Computed values

In experiments on Si2ON2 (Cmc21), a = 8.871, b = 5.491, c = 4.85 Å (diffraction, on the paper's own axes). r2SCAN+D3 gives orthorhombic disilicon dinitride oxide (Si2ON2) in Cmc2_1 an a of 8.860 Å, a b lattice parameter of 5.476 Å and a length of lattice vector c of 4.841 Å.
revPBE predicts that orthorhombic Re3B in Cmcm has an enthalpy of formation of -0.20 eV per atom.
PBE0 gives YAH (yttrium orthoaluminate) (geometry optimized with r2SCAN) a theoretical min. direct gap of 6.43 eV.
r2SCAN+D3 gives AuBe5-type ZrNi5 in F-43m a net spin moment of 0.26 μB/atom.
In the lab, GaN (P63mc) shows a formation enthalpy of -100 kJ/mol, or -0.54 eV/atom. PBE gives zinc-blende gallium nitride in F-43m an enthalpy of formation of -0.44 eV per atom.
LDA predicts that CaGa2O4 in Pna21 has a theoretical min. direct gap of 3.20 eV.
revPBE+D3 predicts that tetragonal Mn3Ta2O8 in I4_1/a (remark: D3 may have made this false) has an enthalpy of formation of -2.18 eV per atom.
r2SCANh predicts that sursassite Mn2Al3Si3O11(OH)3 has a theoretical min. direct gap of 4.78 eV.